(001) Si surface (P2₁/m), 15.7 Å thick hydrogen-passivated film
functional: HSE06 hybrid DFT
computed Eg^dir: 0.883 eV
surface formation energy with respect to the bulk and H₂ molecules: 0.101 J/m2
expt.: bulk Si (Fd-3m): smallest direct gap = 3.3 eV (approximate direct optical transition threshold)

(112̄0) Cs₃F₂Cl surface (P3̄m1), d_slab = 11.0 Å
functional: DFT (PBEsol)
IP: 5.2 eV

(112̄0) YAuSi surface (P6₃mc), d_slab = 8.5 Å
functional: r2SCAN meta-GGA
mean nearest-neighbor separation: 2.607 Å
film thickness measured between the outermost atomic centers: 6.537 Å
shortest interatomic distance d_min: 2.420 Å

(100) Fr₂VOF₅ surface (I4mm), d_slab = 9.5 Å
functional: DFT (PBEsol)
remark: doubtful: the cell isn't fully relaxed
IP: 7.4 eV

Sc4FeGa (C2/c), (010) surface, 11.5 Å film
functional: HSE06 hybrid DFT
E_vac − EF: 3.3 eV

BaPdGe2 (R-3m), (11-20) surface, 12.8 Å film
functional: r2SCAN meta-GGA
density of states within about 0.2 eV of the Fermi energy: 0.426 states/eV per atom

NaAg₂Cl₃ (I4/mmm), substitutional Se impurity at the Cl site (Se_Cl) (next to 5 Ag and 1 Na), on 1 of 15 sublattice sites
functional: HSE06 hybrid DFT
substitution energy E_sub: 2.2 eV

Sc5PtAu4 (P4/mmm), (110) surface, 9.4 Å film
functional: r2SCAN+SOC
remark: doubtful
density of states within about 0.2 eV of the Fermi energy: 0.718 states/eV per atom

(010) double perovskite La₂NiRuO₆ surface, d_slab = 8.5 Å
functional: HISS
IP: 6.1 eV

Cr₂Ru (Fd3̄m), neutral antisite Cr on the Ru sublattice (Cr_Ru), 24-atom cell, Cr-rich growth conditions
functional: WC
remark: doubtful: it includes the strain energy of another functional's geometry
defect formation enthalpy ΔHf: 1.0 eV

In3Al2P4As (Imm2), (010) surface, 8.1 Å film
functional: BEEF-vdW
remark: doubtful: it includes the strain energy of another functional's geometry
surface energy γ: 0.7 J/m2

Ti4In3 (P63/m), (0001) surface, 11.8 Å film
functional: r2SCAN meta-GGA
surface energy γ: 1.3 J/m2

(110) Sc₃Ru₂Au surface (P4/mmm), d_slab = 9.2 Å
functional: r2SCAN+SOC
remark: doubtful: it includes the strain energy of another functional's geometry
surface energy γ: 1.9 J/m2

Zr₂TaGe₂ (P4/mbm), neutral Zr vacancy (V_Zr), 40-atom simulation cell, with respect to the elemental phases
functional: HSE06 hybrid DFT
remark: doubtful: it includes the strain energy of another functional's geometry
defect formation enthalpy ΔHf: 4.5 eV

Pb2STe (P-1)
functional: r2SCAN50
computed widest DOS gap near the Fermi level EF: 2.781 eV
computed energy gap between occupied and unoccupied states: 2.781 eV

MgLa₂CoC (P4/mmm), substitutional Al impurity at the Co site (Al_Co), on 1 of 6 sublattice sites
functional: HSE06 hybrid DFT
density of states within about 0.4 eV of the Fermi energy: 0.507 states/eV per atom

Sr₂Cu₃O₅ (Cmmm), substitutional As impurity at the Cu site (As_Cu) (site 1 of 2), on 1 of 12 sublattice sites
functional: DFT-LDA
density of states within about 0.4 eV of the Fermi energy: 0.238 states/eV per atom

D019 Ni₃Sn
functional: DFT (PBEsol)
E_form: -0.2 eV atom⁻¹
expt.: formation enthalpy = -93.8 kJ/mol (LT, 298 K)

WMo₈ (I4/mmm), neutral Mo vacancy (V_Mo) (next to 8 Mo), 27-atom cell, W-rich growth conditions
functional: DFT (PBEsol)
remark: doubtful
defect formation enthalpy ΔHf: 3.1 eV

SrY₃Zn₄ (P4/mmm), substitutional La impurity at the Sr site (La_Sr), on 1 of 4 sublattice sites
functional: BEEF-vdW
density of states within about 0.4 eV of the Fermi energy: 0.864 states/eV per atom

Hf2PtNiSi2 (R3m)
functional: DFT-LDA
remark: doubtful: it includes the strain energy of another functional's geometry
E_form: -0.9 eV atom⁻¹

Y3Au5 (P-62m)
functional: PET-OMAD-S (machine-learned potential)
shear modulus (VRH average): 41.24 GPa
Young's modulus (Voigt–Reuss–Hill average): 109.0 GPa
elastic constant C11: 168.4 GPa
elastic constant C12: 82.03 GPa
elastic constant C13: 76.12 GPa
elastic constant C33: 124.5 GPa

(010) Li₃TaO₄ surface (C2/m), d_slab = 4.6 Å
functional: HSE06 hybrid DFT
computed energy gap: 2.5 eV
expt.: bulk Li3TaO4 (alloy, Fm-3m): band gap = 4.65 eV

Mg₂AgGaSe₄ (I4̄2m)
functional: SevenNet-l3i5 (machine-learned potential)
shear modulus (VRH average): 15.21 GPa
Young's modulus (Voigt–Reuss–Hill average): 41.04 GPa
elastic constant C11: 61.63 GPa
elastic constant C12: 38.55 GPa
elastic constant C13: 39.13 GPa
elastic constant C33: 52.68 GPa

Fe₃Pt₄PdNi₄ (Pm), neutral Ni vacancy (V_Ni) (next to 4 Fe, 4 Ni, 2 Pd and 2 Pt), supercell of 24 atoms
functional: r2SCAN meta-GGA
density of states within about 0.4 eV of the Fermi energy: 0.640 states/eV per atom
spin polarization near EF: -49.72 %
total magnetic moment per cell: 29.3 Bohr magnetons
largest local spin magnetic moment μ_spin: 3.397 Bohr magnetons

KLiS, (100) surface slab, thickness t ≈ 13 Å
functional: DFT (PBEsol)
electron affinity χ: 1.6 eV

RuIr (P-6m2)
functional: DFT (PBEsol)
V/N: 14 Å³ per atom

Ba₃MnSn₂O₉ (P3̄m1), substitutional Pb impurity at the Sn site (Pb_Sn), on 1 of 4 sublattice sites
functional: WC
total magnetic moment per cell: 6 Bohr magnetons
largest local spin magnetic moment μ_spin: 2.604 Bohr magnetons

FePt4Ni3 (I4/mmm)
functional: HSEsol
density of states within about 0.2 eV of the Fermi energy: 0.249 states/eV per atom
spin polarization near EF: -17.13 %
largest local spin magnetic moment μ_spin: 3.688 Bohr magnetons

SrBiSe₂F (P4/nmm), ultrathin sheet, 2-layer
functional: vdW-DF-C09
electron affinity χ: 5.0 eV

(110) Sc₂HfGa surface (P4/mmm), d_slab = 9.0 Å
functional: HSE12s
density of states within about 0.2 eV of the Fermi energy: 0.878 states/eV per atom

MgAs₂ (Cmce)
functional: HSE06 hybrid DFT
computed energy gap: 0.5 eV